Simulation summary

| Crystal | Symmetry | Method | Remark | Result | experimental value |
|---|---|---|---|---|---|
| Tl₂Hg₃S₄ (thallium mercury sulfide) | C2/c, no. 15 | r²SCAN+D4 | - | energy of formation -0.32 eV/atom | - |
| rock-salt EuO | - | AM05 | - | lattice constant a 4.974 Å | a = 5.143 Å (rock-salt) |
| Ba2SmInSe5 | Cmc21 | DFT-r2SCAN | 4f levels left out | theoretical least direct gap 1.56 eV | - |
| UN | Fm-3m | PBE0 | - | spin moment of U 1.78 μB | ordered moment 0.75 μB (rocksalt, for U, neutron diffraction) |
| CdCl2-type NiCl2 | R-3m | PBE+D3 | D3 may have made this false | energy of formation -0.74 eV/atom | formation enthalpy -305 kJ/mol (trigonal, 298 K) |
| gamma'-MoC | - | vdW-DF3-opt2 | - | volume 10.4 Å³/atom | - |
| perovskite ZrBaS₃ | - | revPBE+D3 | - | energy of formation -1.95 eV/atom | - |
| hemimorphite (Zn₄Si₂O₇(OH)₂·H₂O) | - | DFT-HSE06 | - | isotropic shear modulus 26.6 GPa; isotropic Young's modulus 72.2 GPa; isotropic Poisson's ratio 0.357; elastic constant C11 116 GPa; elastic constant C12 83.3 GPa; elastic constant C13 53.1 GPa | shear modulus 27 GPa (hemimorphite, single crystal, 298 K, Voigt-Reuss-Hill average from single-crystal moduli, Brillouin spectroscopy), Poisson's ratio 0.345 (single crystal, Brillouin scattering) |
| orthoferrosilite (FeSiO₃) | - | PBE+U | - | volume 11.6 Å³/atom | volume 10.94 Å³/atom (diffraction) |
| hexagonal Pd₂Ge | - | BEEF-vdW, with its ensemble's spread | - | energy of formation -0.49 eV/atom | - |
| PdH | Fm-3m | LAK | - | lattice constant a 4.188 Å | a = 4.095 Å (powder, 100 K, X-ray diffraction) |
| L12 PtFe₃ | - | revPBE | - | volume 13.3 Å³/atom | volume 14.49 Å³/atom (diffraction) |